In experiments on GeTe (Fm-3m), the volume is 27.27 Å³/atom (diffraction).
Task: estimate the CHGNet 0.3.0 (machine-learned potential) result for cubic GeTe in Fm-3m.
Answer: volume per atom 27.2 A^3/atom

Q: What does r²SCAN+rVV10 give for the magnesium mercury oxide MgHg2O3 in Cmc2_1 (remark: doubtful: it includes the strain energy of another functional's geometry)?
A: The E_f is -1.16 eV atom⁻¹.

Task: estimate the GGA-PBE result for the hafnium titanium germanide HfTiGe2 in Pmn2_1.
Answer: calculated E_gap 0.00 eV

Q: What does GGA-PBEsol give for MgZnSn2O6 in R3?
A: The harmonic mean of the directional hole effective masses is 2.003 m_e.

Q: What does LDA give for Mo2SSe3 in P3m1 (+0.75% biaxial strain in the (0001) plane)?
A: The E(ε) − E(0) is 1.543 meV/atom and the ⟨σ∥⟩ (tension positive) is 1.855 GPa.

Task: estimate the GGA-PBE result for Hf2ZrC2N in P3m1 ((0001) plane strained biaxially by +2.4%).
Answer: electronic density of states near the Fermi level (within about 0.2 eV) 0.178 states/eV per atom, E(ε) − E(0) 23.13 meV/atom and ⟨σ∥⟩ (tension positive) 12.01 GPa

Q: What does optB86b-vdW give for PtNi2 in Immm (-2% uniaxial strain along [100])?
A: The magnetic moment per atom is 0.54 μ_B/atom.

In experiments on unstrained LiNbO3 (ferroelectric, R3c), a = 5.15, c = 13.863 Å (single crystal, hexagonal axes). In experiments on unstrained LiNbO3 (ilmenite, R3c), the density is 4.628 g/cm³ (single crystal).
Q: What does GGA-PBE give for rhombohedral LiNbO3 in R3c (under uniaxial strain of -1.5% in the [11-20] direction)?
A: The c-axis length is 14.06 Å, the D_calc is 4.540 g/cm^3, the mean nearest-neighbour (NN) spacing is 1.914 Å, the shortest bond length from Li to its first coordination sphere is 2.049 Å, the maximum first-shell bond length around lithium is 2.282 Å and the average transverse strain is 0.374 %.

Task: estimate the HSE06@PBE result for AuBiSSe in R3m (at a pressure of 3 GPa).
Answer: calculated E_gap 1.53 eV

Q: What does GGA-PBE give for Li2TaNbO6 in C2?
A: The shortest bond length from Li to its first coordination sphere is 2.050 Å and the maximum first-shell bond length around lithium is 2.085 Å.

Task: estimate the GGA-PBEsol result for Si in I4/mmm.
Answer: electronic density of states near the Fermi level (within about 0.2 eV) 0.402 states/eV per atom, avg. Fermi velocity vF 17.62 10⁵ m/s and energy relative to the β-Sn phase 169.9 meV/atom

Q: What does GGA-PBE give for γ-Si3N4 (+1% (001) biaxial strain, out-of-plane dimension fixed)?
A: The E(ε) − E(0) is 3.413 meV/atom and the ⟨σ∥⟩ (tension positive) is 6.620 GPa.

Task: estimate the PET-MAD-S 1.6 (machine-learned potential) result for the Ba-Mg-Pb compound BaMg2Pb in P4/mmm.
Answer: lowest zone-centre optic mode frequency (negative when imaginary) 72.52 1/cm

Q: What does LDA give for the aluminum chloride AlCl3 in C2/m?
A: The CBM effective mass is 1.00 m_e.

Experiment gives ZnS (P63mc) a volume of 19.81 Å³/atom (diffraction).
Task: estimate the PET-OMat-S (machine-learned potential) result for 2H-ZnS.
Answer: volume per atom 20.2 A^3/atom

Task: estimate the GGA-PBE result for the gallium aluminum nitride Ga3AlN4 in P3m1 (under uniaxial strain of -0.75% in the [0001] direction).
Answer: lowest zone-centre optic mode frequency (negative when imaginary) 108.9 1/cm, average electronic part of the relative permittivity 5.518, n_avg (long-wavelength limit, mean over directions) 2.349 and birefringence n∥ − n⊥ relative to the optic axis 0.028

Task: estimate the GGA-PBE result for the Ag-Bi compound Ag2Bi in R-3m.
Answer: electronic density of states near the Fermi level (within about 0.2 eV) 0.308 states/eV per atom and avg. Fermi velocity vF 10.80 10⁵ m/s

Task: estimate the r²SCAN+SOC result for the sodium cadmium germanide Na2CdGe in F-43m.
Answer: E_f -0.14 eV atom⁻¹

Task: estimate the WC result for the zirconium hafnium tin telluride Zr2HfSnTe8 in P2/m.
Answer: volume per atom 30.3 A^3/atom

Task: estimate the rev-vdW-DF2 result for a nanosheet of TiHfPTe2.
Answer: electron work function 4.52 eV

Task: estimate the r²SCAN result for rutile TiO2 (under uniaxial strain of +2% in the [001] direction).
Answer: lowest zone-centre optic mode frequency (negative when imaginary) 109.3 1/cm

Task: estimate the GGA-PBE result for the barium vanadium niobium oxide Ba2VNbO6 in P4/mmm.
Answer: magnetic moment per atom 0.16 μ_B/atom

Task: estimate the PET-OMAD-S (machine-learned potential) result for ZnAl in R-3m (+2% biaxial strain in the (0001) plane).
Answer: lowest zone-centre optic mode frequency (negative when imaginary) 156.7 1/cm

Q: What does SevenNet-0 (machine-learned potential) give for the titanium vanadium oxide TiVO4 in Pmn2_1?
A: The volume per atom is 10.6 A^3/atom.

Task: estimate the GGA-PBE result for Ge2Bi2STe4 in Cm.
Answer: a-axis length 13.47 Å, cell parameter along the b axis 6.176 Å, c-axis length 9.694 Å, D_calc 6.317 g/cm^3, mean nearest-neighbour (NN) spacing 2.791 Å and conventional unit cell angle β 133.9 degrees

Task: estimate the GGA-PBE result for Al2AsSb in Pmn2_1 (-4.5% [010] uniaxial strain, lateral dimensions fixed).
Answer: CBM effective mass 0.33 m_e

Task: estimate the PET-MAD-S 1.6 (machine-learned potential) result for the yttrium scandium aluminum nitride YSc2AlN4 in C2 ((100) plane strained biaxially by -0.75%).
Answer: volume per atom 11.4 A^3/atom

Task: estimate the r²SCAN result for CdZn3S2Te2 in Cmm2 (under uniaxial strain of +1.5% in the [001] direction).
Answer: calculated lowest direct band-gap energy E_dir 1.128 eV

Q: What does r²SCAN give for CuCrSiO4 in Pnma?
A: The max. atomic spin moment ms is 3.000 μB.

In experiments on unstrained RbZn4As3 (P4/mmm), the volume is 22.52 Å³/atom (200 K, diffraction).
Q: What does PBEsol+D3(BJ) give for the rubidium zinc arsenide RbZn4As3 in P4/mmm (under uniaxial strain of +1.6% in the [110] direction)?
A: The volume per atom is 20.6 A^3/atom.

Task: estimate the LDA result for GeSi4C5 in R3m (at a pressure of 0.5 GPa).
Answer: electronic density of states near the Fermi level (within about 0.2 eV) 0.179 states/eV per atom

Task: estimate the GGA-PBE result for TiSSe in P-3m1.
Answer: electronic density of states near the Fermi level (within about 0.2 eV) 0.268 states/eV per atom